Calculated properties

PET-MAD-S 1.6 (machine-learned potential) predicts that Pt₃K₂Te₄ [Fmmm] has a volume of 30.6 Å³/atom. r2SCAN predicts that Al₄NbZr [P6/mmm] has a volume of 17.1 Å³/atom. PET-OMat-S (machine-learned potential) predicts that Rh2O3(II)-type indium oxide (-1.5% biaxial strain parallel to (010)) has a volume of 12.6 Å³/atom. As measured, unstrained In2O3 (R-3c) has a volume of 12.61 Å³/atom (diffraction). vdW-DF-C09 gives K₂SCl₆ [Fm-3m] a volume of 23.5 Å³/atom. optB86b-vdW gives MAX-phase GaV₂C a volume of 11.8 Å³/atom. r²SCAN+D3(BJ)-ATM+SOC predicts that In₃PAsSb [Imm2] has a volume of 29.3 Å³/atom. r²SCAN+rVV10 predicts that MoN₂F₄ [P-1] has a volume of 15.7 Å³/atom. HSE06 predicts that Ta3Se [Pm-3n] has a volume of 17.1 Å³/atom. r2SCAN gives BaYO2Cl [P4mm] a volume of 23.1 Å³/atom. optB88-vdW gives Hf3NbC4 [Cmmm] a volume of 12.0 Å³/atom. PBEsol predicts that ZrNaS₂ [R-3m] has a volume of 19.3 Å³/atom. PBEsol gives YSeO [Cmce] a volume of 17.5 Å³/atom. PBEsol gives AgPt [Fddd] a volume of 15.7 Å³/atom. MACE-MPA-0 (machine-learned potential) gives Pt₂ZnMgO₆ [R3] a volume of 10.9 Å³/atom. r²SCAN+rVV10 predicts that Zn₃Mg₂Te₅ [Imm2] has a volume of 30.1 Å³/atom. PET-MAD-S 1.6 (machine-learned potential) gives WBa₂O₅ [Pnma] (uniaxial strain ε = +3% along [001]) a volume of 15.5 Å³/atom. HSE06 gives ScRb₂O₆Cl [Fm-3m] a volume of 11.7 Å³/atom. HSE06 predicts that SiGeO₄ [Cc] has a volume of 15.9 Å³/atom. PBEsol predicts that Sn₂C [I-4m2] has a volume of 21.5 Å³/atom. r²SCAN+D4 gives ZnO (zinc oxide) [P6₃mc] (+0.5% biaxial strain parallel to (11-20)) a volume of 11.8 Å³/atom. r2SCAN predicts that NbN (niobium nitride) [I4₁md] (-1.2% biaxial strain parallel to (001)) has a volume of 10.7 Å³/atom. In the lab, unstrained NbN (Fm-3m) shows a volume of 10.47 Å³/atom (diffraction). PBEsol gives MnCr₂Ta [F-43m] (+1.2% biaxial strain parallel to (111)) a volume of 12.7 Å³/atom. rev-vdW-DF2 predicts that AlAgY [P-62m] has a volume of 21.0 Å³/atom. TM predicts that Mn₆N [P-31m] (-1.6% biaxial strain parallel to (0001)) has a volume of 9.6 Å³/atom. LDA predicts that InAuZr [F-43m] has a volume of 21.4 Å³/atom. PET-OMAD-S (machine-learned potential) gives trigonal barium disilicide a volume of 24.6 Å³/atom. In experiments on it, the volume is 25.20 Å³/atom (diffraction). HSE12s gives GaAlTe₃ [Cc] a volume of 32.4 Å³/atom. HSE06 gives TiMn2O6 [P-31m] (remark: not the ground state) a volume of 9.4 Å³/atom. r2SCAN gives AlB₃As₄ [R3m] (at 5 gigapascals) a volume of 15.2 Å³/atom. r²SCAN+SOC gives In₂La₃ [Immm] a volume of 32.2 Å³/atom. HSE06 gives InLiCs₂F₆ [P-3m1] a volume of 19.1 Å³/atom. PBEsol predicts that AlGa₂PAs₂ [Cm] has a volume of 21.9 Å³/atom.